DFT results

* Li2RhO2F (#164): DFT (PBEsol) (remark: without LO-TO splitting) highest-frequency Γ mode without LO–TO splitting 577 cm-1
* ordered GeS1.5Se0.5 (#6), with the lattice vectors of Hf2S3Se: r2SCAN+rVV10 (remark: without LO-TO splitting) highest-frequency Γ mode without LO–TO splitting 339 cm-1
* BaSr3Al8 (P3m1): PET-OMat-S (machine-learned potential) lowest Γ-point phonon frequency excluding acoustic modes (imaginary reported as negative) 81.84 cm-1
* C40 NbSi2: WC D(E) averaged from about 0.2 eV below to about 0.2 eV above EF 0.394 states/eV per atom
* In6PAs2Sb3 (P3m1): DFT (PBEsol) shear modulus (VRH average) 22.51 GPa, polycrystalline Young's modulus (Hill) 58.58 GPa, elastic constant C11 82.26 GPa, elastic constant C12 34.76 GPa, elastic constant C13 28.71 GPa, elastic constant C33 92.51 GPa
* ilmenite NiTiO3, +1.5% axial strain in the [1-100] direction: DFT (PBEsol) (remark: not the ground state; without LO-TO splitting) highest-frequency Γ mode without LO–TO splitting 654 cm-1 [experiment: unstrained NiTiO3 (R-3): highest zone-centre phonon = 705 cm⁻¹ (powder, Raman spectroscopy)]
* CPb3 (#156): DFT (PBEsol) D(E) averaged from about 0.4 eV below to about 0.4 eV above EF 0.398 states/eV per atom
* Pd5AuCu2 (#139): WC (remark: doubtful: it includes the strain energy of another functional's geometry) formation enthalpy -0.05 eV/atom
* Nb4VCrMn6 (#139): MACE-MPA-0 (machine-learned potential) incompressibility 216 GPa
* AlB3NAs3 (#6): hybrid DFT (HSE06) formation enthalpy 0.21 eV/atom
* CuPN2 (I-42d), -0.8% biaxial strain in the (110) plane: DFT (r2SCAN) strain component in the direction normal to (110) 0.650 %
* InGeSbS (#156), with the lattice vectors of InGeAsS: PET-OMAD-S+D3(BJ) (machine-learned potential) lowest Γ-point phonon frequency excluding acoustic modes (imaginary reported as negative) 40.12 cm-1
* HfV2B6 (#191): hybrid DFT (HSE06) formation enthalpy -0.81 eV/atom
* MnRhPtGa (#216), with the lattice vectors of MnRhPtAl: hybrid DFT (HSE06) lowest Γ-point phonon frequency excluding acoustic modes (imaginary reported as negative) 153.8 cm-1
* PtSeO4 (I-4): hybrid DFT (HSE06) calculated minimum vertical band gap 3.183 eV
* CdVO3 (#63): HISS average volume per atom 15.9 Å³/atom [experiment: CdVO3 (Pnma): volume = 13.39 Å³/atom (diffraction)]
* HfPtO4 (#109): HSEsol average volume per atom 11.4 Å³/atom
* SrCaAg3In (#8): DFT (r2SCAN) mean Ca–neighbor distance (16 nearest neighbors) 3.552 Å
* CsKS (#166): DFT (PBEsol) elastic constant C13 13.37 GPa, elastic constant C33 25.23 GPa, elastic constant C44 10.07 GPa, ν (Hill average) 0.303, vL (polycrystal) 3.035 km s⁻¹, polycrystalline transverse sound velocity 1.612 km s⁻¹
* beta-MoSi2, +1.8% shear, axes [1-100] and [0001]: PET-OMAD-S (machine-learned potential) (remark: without LO-TO splitting) highest-frequency Γ mode without LO–TO splitting 403 cm-1 [experiment: unstrained MoSi2 (I4/mmm): highest zone-centre phonon = 440 cm⁻¹ (Raman scattering)]
* NaLiLaScTe4 (P2/m): DD-RSH-CAM calculated energy band gap 1.78 eV
* Ag2MgGeTe4 (I-4): DFT (r2SCAN) (remark: without LO-TO splitting) highest-frequency Γ mode without LO–TO splitting 249 cm-1
* YTeBr (#59): SOGGA11 calculated minimum vertical band gap 1.758 eV
* CuIr3 (#65): DFT (LDA) average volume per atom 13.3 Å³/atom
* Ag2HgSnS2Te2 (#5): rev-vdW-DF2 average volume per atom 28.8 Å³/atom
* Zn5S2SeTe2 (Cm): r2SCAN+rVV10 average volume per atom 23.2 Å³/atom
* W3Te2S4 (#1): LAK (remark: doubtful: it includes the strain energy of another functional's geometry) formation enthalpy -0.56 eV/atom
* CuAuCdGeTe4 (#82): DFT (r2SCAN) lowest Γ-point phonon frequency excluding acoustic modes (imaginary reported as negative) 26.48 cm-1
* PbCaF4 (#123): DFT (r2SCAN) hole conductivity effective mass (directional harmonic mean) 2.364 m₀
* HfZrPtS6 (#8): r2SCAN+rVV10 formation enthalpy -1.37 eV/atom
* InAl3P2Sb2 (P-4m2): DFT (PBEsol) hole conductivity effective mass (directional harmonic mean) 0.201 m₀, shear modulus (VRH average) 32.76 GPa, polycrystalline Young's modulus (Hill) 83.86 GPa, elastic constant C11 114.8 GPa, elastic constant C12 28.04 GPa
* Cu2SnS3 (Imm2): DFT (PBEsol) average volume per atom 19.5 Å³/atom [experiment: Cu2SnS3 (Cc): volume = 20.11 Å³/atom (diffraction)]